DFT results

LaCuO3 (R-3c), -1.2% uniaxial strain along [11-20] / HSE (remark: doubtful: the cells may differ in a second way, such as a distortion that only some of them made, so their differences needn't come from the stated change) / atomic volume 11.7 Å³/atom [expt.: unstrained LaCuO3 (R-3c): volume 11.54 Å³/atom (diffraction)]
B₆MoSc₂ (P6/mmm) / r2SCAN+rVV10 / atomic volume 9.3 Å³/atom
CaPdAg4 (F-43m), -0.5% biaxial strain in the (111) plane / LDA / computed electronic band gap 0.00 eV
w-aluminum nitride / LDA / atomic volume 10.3 Å³/atom [expt.: volume 10.43 Å³/atom (diffraction)]
AlB₂Ga₂P₅ (R3m) / HSE / heat of formation -0.29 eV/atom
Kr (P63/mmc), at 3 GPa / optB86b-vdW / lowest zone-centre optic mode frequency (negative when imaginary) 47.41 cm⁻¹
LaHfNbO6 (P-31c), +1% biaxial strain in the (0001) plane / GGA-PBEsol (remark: without LO-TO splitting) / highest phonon wavenumber at q = 0 (without LO–TO splitting) 701 cm⁻¹
MgYAu4 (F-43m) / rVV10 / average DOS within approximately ±0.2 eV of the Fermi level 0.596 states/eV per atom
Ni2Co3Pd (P-6m2), -0.5% biaxial strain in the (11-20) plane / HISS (remark: doubtful: the run may have ended in a false, metastable or unconverged electronic or spin state) / magnetic moment per atom 1.32 μB per atom
stannane (SnH₄) (C2/c), at 1 GPa / HSE06+D3 / atomic volume 13.7 Å³/atom
Cd2ZrO4 (Pbam) / GGA-PBEsol / bulk modulus B0 121 GPa
ordered Mg₀.₅Zn₀.₅Se (R3m), at 3 GPa / DD-r2SCANH / computed electronic band gap 3.48 eV
AgCu₃ (I4/mmm) / GGA-PBEsol (remark: without LO-TO splitting) / highest phonon wavenumber at q = 0 (without LO–TO splitting) 232 cm⁻¹
Zr4AlN3 (Pm-3m) / MACE-MPA-0 (machine-learned potential) (remark: without LO-TO splitting) / highest phonon wavenumber at q = 0 (without LO–TO splitting) 527 cm⁻¹
Au₂Ge₂La (I4/mmm) / GGA-PBEsol / ρλ figure of merit for c-axis transport 14.39 10⁻¹⁶ Ω m²
CuNa₂S₄Ta (I4̄2m) / HSE / lowest zone-centre optic mode frequency (negative when imaginary) 63.16 cm⁻¹
C₆PbSi₅ (P4̄m2) / TASK / CBM effective mass 0.32 m_e
CuGaLaPd (R3m) / GGA-PBEsol / atomic volume 19.6 Å³/atom
δ-AuSn (P63/mmc), +1.2% biaxial strain in the (0001) plane / GGA-PBEsol (remark: without LO-TO splitting) / highest phonon wavenumber at q = 0 (without LO–TO splitting) 168 cm⁻¹
La₂N₂Zn (I4/mmm) / GGA-PBEsol / elastic stiffness coefficient c33 188.4 GPa / elastic stiffness coefficient c44 64.62 GPa / Drude ħω_p (rms average over x, y and z) 4.556 eV / ab-plane unscreened plasma frequency 3.774 eV / c-axis Drude plasma frequency 5.812 eV / mean ρ0 × λ over crystal directions 15.12 10⁻¹⁶ Ω m²
pentalithium aluminate (Li₅AlO₄) (P2/m) / LDA (remark: doubtful) / hole effective mass (harmonic mean over directions) 1.967 m_e
SrTa2S4O2 (C2) / r2SCAN+D3(BJ) / mean electronic dielectric constant ε∞ 6.239 / static refractive index n(0) averaged over directions 2.498
CaF₆Ge (R3̄) / GGA-PBEsol / CBM effective mass 0.72 m_e
BiS₄Sb₃Sc₄ (I4mm) / optB88-vdW / average DOS within approximately ±0.4 eV of the Fermi level 0.453 states/eV per atom
Br₂Cl₄Cs₂Hf (I4/mmm) / GGA-PBEsol / mean electronic dielectric constant ε∞ 3.161 / static refractive index n(0) averaged over directions 1.778 / birefringence n∥ − n⊥ relative to the optic axis 0.035
Ge₂W₃Zr (I4mm) / GGA-PBEsol / heat of formation -0.06 eV/atom
CoN₂Si (P6₃/mmc), on the lattice of CoCN2 / r²SCAN (remark: without LO-TO splitting) / highest phonon wavenumber at q = 0 (without LO–TO splitting) 1364 cm⁻¹
Ca₂O₆SrTe (R3̄) / optPBE-vdW (remark: without LO-TO splitting) / highest phonon wavenumber at q = 0 (without LO–TO splitting) 665 cm⁻¹
La₂MgO₆Si (C2/m), on the lattice of MgLa2TiO6 / r²SCAN / computed electronic band gap 4.24 eV
Cu₃Pt₂ (R3̄m), +1.2% biaxial strain in the (0001) plane / r²SCAN / atomic volume 13.4 Å³/atom
ordered WS₁.₅Te₀.₅ (Imm2) / rVV10 (remark: doubtful: the gap is so narrow that the bands may be inverted) / hole effective mass (harmonic mean over directions) 1.586 m_e
cobalt monoboride (CoB) (P6₃/mmc) / mBEEF / computed electronic band gap 0.00 eV [expt.: CoB (Pnma): band gap 0 eV (a metal, no gap)]